Task: estimate the r2SCAN+D3(BJ) result for S<sub>O</sub> (site 2 of 3) in Sn<sub>3</sub>CdMg<sub>2</sub>O<sub>6</sub> (P1) (1 of 12 replaced).
Answer: lattice constant a 5.494 Å, lattice constant b 5.475 Å, lattice constant c 7.970 Å, mean distance from the doped site to its 4 nearest neighbours 2.465 Å and change in volume per atom 1.916 %

Task: estimate the DFT (r2SCAN) result for Si<sub>Al</sub> (2-fold site) in Al<sub>5</sub>Ru (I4/mcm) (2.5% Si doping).
Answer: lattice constant a 6.401 Å, lattice constant c 9.652 Å, mean distance from the doped site to its 2 nearest neighbours 2.304 Å and change in volume per atom -0.279 %

Q: What does hybrid DFT (HSE06) give for SnHg3S4 (I-42m)?
A: The lattice constant a is 6.072 Å, the lattice constant c is 12.10 Å, the density is 6.319 g/cm³, the mean distance to the nearest neighbour is 2.602 Å and the mean distance from Hg to its 4 nearest neighbours is 2.581 Å.

Task: estimate the DFT (r2SCAN) result for AlCuRhTi (F-43m).
Answer: lattice constant a 6.047 Å

Q: What does DFT (r2SCAN) give for Hg<sub>In</sub> in InBiAg<sub>2</sub>S<sub>4</sub> (Pmn2<sub>1</sub>) (1 of 4 replaced)?
A: The lattice constant a is 8.489 Å, the lattice constant b is 7.209 Å, the lattice constant c is 6.808 Å, the mean distance from the doped site to its 4 nearest neighbours is 2.574 Å and the change in volume per atom is 1.122 %.

Q: What does DFT (r2SCAN) give for Mg5IrPt4 (P4/mmm)?
A: The lattice constant a is 3.167 Å and the lattice constant c is 15.22 Å.

Task: estimate the DFT (r2SCAN) result for Pt<sub>Co</sub> in AlCo<sub>2</sub>Si<sub>2</sub> (P-3m1) (1 of 12 replaced).
Answer: lattice constant a 3.918 Å, lattice constant c 4.629 Å, mean distance from the doped site to its 11 nearest neighbours 2.564 Å and change in volume per atom 2.295 %

Task: estimate the DFT (r2SCAN) result for Si substituting for As (site 1 of 3) in In3Ga2AlAs6 (P1) (1 in 18).
Answer: lattice constant a 5.853 Å, lattice constant b 7.232 Å, lattice constant c 8.340 Å, mean distance from the doped site to its 4 nearest neighbours 2.482 Å and change in volume per atom -0.157 %

Task: estimate the r2SCAN+D3(BJ) result for I<sub>Se</sub> (site 4 of 5) in ordered Hf<sub>0.8</sub>Zr<sub>0.2</sub>SSe (P3m1) (1 of 15 replaced).
Answer: lattice constant a 3.700 Å, lattice constant c 30.42 Å, mean distance from the doped site to its 3 nearest neighbours 2.979 Å and change in volume per atom 0.868 %

Task: estimate the DFT (r2SCAN) result for GaLa<sub>2</sub>Sb<sub>4</sub> (P-4m2).
Answer: lattice constant a 4.421 Å and lattice constant c 10.58 Å

Q: What does DFT (r2SCAN) give for GaPd<sub>6</sub>Ca<sub>2</sub> (C2/m)?
A: The lattice constant a is 9.735 Å, the lattice constant b is 5.670 Å, the lattice constant c is 6.084 Å, the density is 8.060 g/cm³, the mean distance to the nearest neighbour is 2.585 Å and the β of the conventional cell is 104.7 °.

Q: What does DFT (r2SCAN) give for Al<sub>12</sub>CoMn (Amm2)?
A: The lattice constant a is 8.679 Å, the lattice constant b is 7.399 Å and the lattice constant c is 6.436 Å.

Q: What does DFT (r2SCAN) give for Ag<sub>Ti</sub> in Ti<sub>3</sub>Se<sub>4</sub> (P6<sub>3</sub>/m) (1 of 12 replaced)?
A: The lattice constant a is 9.949 Å, the lattice constant c is 3.650 Å, the mean distance from the doped site to its 6 nearest neighbours is 2.749 Å and the change in volume per atom is 2.283 %.

Task: estimate the r2SCAN+rVV10 result for Bi substituting for Sb in Sn2Sb2Te5 (P-3m1) (1 in 8).
Answer: lattice constant a 4.377 Å, lattice constant c 17.70 Å, mean distance from the doped site to its 6 nearest neighbours 3.158 Å and change in volume per atom 0.549 %

Q: What does DFT (r2SCAN) give for Nb2FePtSn2 (Fdd2)?
A: The lattice constant a is 8.651 Å, the lattice constant b is 8.652 Å and the lattice constant c is 12.12 Å.

Task: estimate the DFT (r2SCAN) result for P<sub>Ge</sub> in magnesium orthogermanate (Fd-3m) (1 of 8 replaced).
Answer: lattice constant a 8.256 Å, mean distance from the doped site to its 4 nearest neighbours 1.566 Å and change in volume per atom 0.289 %

Task: estimate the DFT (r2SCAN) result for Al<sub>8</sub>Cu<sub>3</sub>Ag<sub>2</sub> (Cmmm).
Answer: lattice constant a 8.298 Å, lattice constant b 12.12 Å and lattice constant c 4.157 Å

Q: What does DFT (r2SCAN) give for Zn<sub>3</sub>Cu<sub>2</sub>Ag (P4/mmm)?
A: The lattice constant a is 2.836 Å, the lattice constant c is 10.06 Å, the density is 8.852 g/cm³, the mean distance to the nearest neighbour is 2.575 Å and the shortest distance between two atoms is 2.530 Å.

Task: estimate the DFT (r2SCAN) result for Cl<sub>C</sub> (next to 6 Zr) in TiZr<sub>5</sub>C<sub>6</sub> (P-1) (1 of 18 replaced).
Answer: lattice constant a 3.322 Å, lattice constant b 6.639 Å, lattice constant c 7.415 Å, mean distance from the doped site to its 6 nearest neighbours 2.533 Å and change in volume per atom 2.381 %

Task: estimate the DFT-PBEsol result for ordered In<sub>0.875</sub>Ga<sub>0.125</sub>As<sub>0.125</sub>Sb<sub>0.875</sub> (Cm).
Answer: lattice constant a 7.867 Å, lattice constant b 4.542 Å and lattice constant c 29.73 Å

Task: estimate the DFT-PBEsol result for dipalladium silicide (P31m).
Answer: lattice constant a 6.457 Å and lattice constant c 3.458 Å

Q: What does DFT (r2SCAN) give for SrZnO2 (P3121)?
A: The lattice constant a is 5.681 Å and the lattice constant c is 6.516 Å.

Q: What does r2SCAN+D3(BJ) give for ordered InGaSe<sub>2.5</sub>Te<sub>0.5</sub> (P1)?
A: The lattice constant a is 3.972 Å, the lattice constant b is 6.886 Å and the lattice constant c is 10.09 Å.

Q: What does hybrid DFT (HSE06) give for Bi<sub>2</sub>MgCaCs<sub>2</sub> (P-4m2)?
A: The lattice constant a is 5.262 Å, the lattice constant c is 9.138 Å, the density is 4.911 g/cm³, the mean distance to the nearest neighbour is 3.436 Å and the mean distance from Ca to its 4 nearest neighbours is 3.147 Å.

Q: What does DFT-PBEsol give for Cu<sub>Fe</sub> in Co<sub>7</sub>Fe<sub>2</sub>Sc<sub>3</sub> (R-3m) (1 of 6 replaced)?
A: The lattice constant a is 4.783 Å, the lattice constant c is 23.30 Å, the mean distance from the doped site to its 6 nearest neighbours is 2.399 Å and the change in volume per atom is 0.146 %.

Task: estimate the DFT (r2SCAN) result for S<sub>O</sub> (next to 2 Cu) in CuLuO<sub>3</sub> (Pnma) (1 of 24 replaced).
Answer: lattice constant a 6.091 Å, lattice constant b 7.008 Å, lattice constant c 5.211 Å, mean distance from the doped site to its 2 nearest neighbours 2.102 Å and change in volume per atom 2.879 %

Q: What does DFT (r2SCAN) give for N substituting for C (next to 6 Ti) in Ti3TaC2As2 (P3m1) (1 in 8)?
A: The lattice constant a is 3.246 Å, the lattice constant c is 11.81 Å, the mean distance from the doped site to its 6 nearest neighbours is 2.181 Å and the change in volume per atom is -0.396 %.

Task: estimate the DFT (r2SCAN) result for Al<sub>2</sub>PtIrMg<sub>4</sub> (P-6m2).
Answer: lattice constant a 4.344 Å and lattice constant c 8.594 Å

Q: What does hybrid DFT (HSE06) give for strontium dioxide (Cmcm)?
A: The lattice constant a is 5.142 Å, the lattice constant b is 8.279 Å and the lattice constant c is 4.893 Å.

As measured, K2ZnSi2O6 (C2221) has a = 6.298, b = 9.554, c = 10.45 Å (293 K, diffraction, on the paper's own axes).
Task: estimate the DFT (r2SCAN) result for orthorhombic K$_{2}$ZnSi$_{2}$O$_{6}$ (C222$_{1}$).
Answer: lattice constant a 6.295 Å, lattice constant b 9.542 Å and lattice constant c 10.44 Å

Q: What does DFT-PBEsol give for Zr<sub>In</sub> (6-fold site) in In<sub>3</sub>S<sub>4</sub> (I4<sub>1</sub>/amd) (1 of 12 replaced)?
A: The lattice constant a is 7.747 Å, the lattice constant c is 11.05 Å, the mean distance from the doped site to its 6 nearest neighbours is 2.574 Å and the change in volume per atom is 0.050 %.

Q: What does DFT (r2SCAN) give for BaB<sub>2</sub>VO<sub>6</sub> (R-3)?
A: The lattice constant a is 5.020 Å and the lattice constant c is 16.20 Å.